DFT results

trigonal Se (space group P3_121); MACE-MPA-0+D3(BJ) (machine-learned potential) (remark: without LO-TO splitting); highest optical phonon frequency at Γ: 206 cm^-1 [experiment: highest zone-centre phonon 237 cm⁻¹ (Raman-active A1 mode)]
monoclinic Fe2Ba2CuN3 (space group C2/c); MACE-MPA-0 (machine-learned potential) (remark: without LO-TO splitting); highest optical phonon frequency at Γ: 512 cm^-1
rhombohedral Fe2Ca3O6 (space group R-3c); MACE-MPA-0 (machine-learned potential) (remark: without LO-TO splitting); highest optical phonon frequency at Γ: 552 cm^-1
rhombohedral Cu2NiBa (space group R-3m); PET-OMat-S (machine-learned potential) (remark: without LO-TO splitting); highest optical phonon frequency at Γ: 228 cm^-1
WPd7 (space group I4/mmm); PET-MAD-S 1.6 (machine-learned potential) (remark: without LO-TO splitting); highest optical phonon frequency at Γ: 222 cm^-1
YInOTe2 (space group P4/nmm); MACE-MPA-0 (machine-learned potential) (remark: without LO-TO splitting); highest optical phonon frequency at Γ: 453 cm^-1
tetragonal Pt2BaP (space group I4_1/amd); PET-OMat-S (machine-learned potential) (remark: without LO-TO splitting); highest optical phonon frequency at Γ: 463 cm^-1
trigonal Cu2Ti2Co (space group P-3m1); MACE-MPA-0 (machine-learned potential) (remark: without LO-TO splitting); highest optical phonon frequency at Γ: 238 cm^-1
monoclinic HgSnPb2Se4 (space group P2/m); MACE-MPA-0 (machine-learned potential) (remark: without LO-TO splitting); highest optical phonon frequency at Γ: 136 cm^-1
hexagonal Zr3ZnC2 (space group P6_3/mmc); PET-OMat-S (machine-learned potential) (remark: without LO-TO splitting); highest optical phonon frequency at Γ: 565 cm^-1
CaPd4In2Sn (space group R-3m); GGA-PBEsol (remark: without LO-TO splitting); highest optical phonon frequency at Γ: 223 cm^-1
monoclinic PtNb3O8 (space group Cm); GGA-PBEsol (remark: without LO-TO splitting); highest optical phonon frequency at Γ: 942 cm^-1